PW91 predicts that Si7C in P3m1 (+0.8% uniaxial strain along [11-20]) has a Fermi-level density of states of 0.082 states/eV per atom. DFT-PBEsol gives wurtzite AlN in P63mc (remark: without LO-TO splitting) an ω_max(Γ) of 715 1/cm. Experiment gives AlN (F-43m) a highest zone-centre phonon of 646 cm⁻¹ (film, infrared spectroscopic ellipsometry). MACE-MPA-0 (machine-learned potential) gives AlAuMn2 in P4/mmm an E_form of -0.09 eV/atom. DFT-r2SCAN predicts that MgZn3SSe3 in Pm (+2% biaxial strain in the (001) plane, other dimensions held) has a calculated VBM–CBM gap of 2.04 eV. DFT-PBEsol predicts that Co3RuGeSi3 in R3 (-0.75% biaxial strain in the (0001) plane) has a V/N of 11.4 Å3/atom. PBE+D3(BJ) predicts that Al4Se3S in P3m1 (-0.5% uniaxial strain along [11-20]) (remark: without LO-TO splitting) has an ω_max(Γ) of 472 1/cm. DFT-r2SCAN gives TiVGe2 in Pmmn (on the lattice of HfTiGe2) (remark: doubtful) a N(E) within ~0.4 eV of EF of 0.618 states/eV per atom, a spin polarization ratio near the Fermi energy of 14.70 % and a highest spin moment of any atom of 1.818 μB. MEAM (force field) gives dhcp Pd (+2% biaxial strain in the (0001) plane) (remark: without LO-TO splitting) an ω_max(Γ) of 199 1/cm. PBE+D3(BJ) gives MoWS4 in P-6m2 (+1.2% uniaxial strain along [0001]) (remark: without LO-TO splitting) an ω_max(Γ) of 466 1/cm. PET-OMAD-S (machine-learned potential) predicts that TiSc3N4 in Pm-3m (-0.75% biaxial strain in the (110) plane) has a strain energy of 2.039 meV/atom and an average in-plane normal stress (+ tensile, − compressive) of -4.155 GPa. DFT-PBEsol gives rock salt SrS in Fm-3m (at 1.5 GPa) an orientationally averaged effective hole mass (harmonic average) of 0.494 m_0. DFT-PBEsol gives PtKCsCl3Br3 in R3m a calculated VBM–CBM gap of 1.45 eV.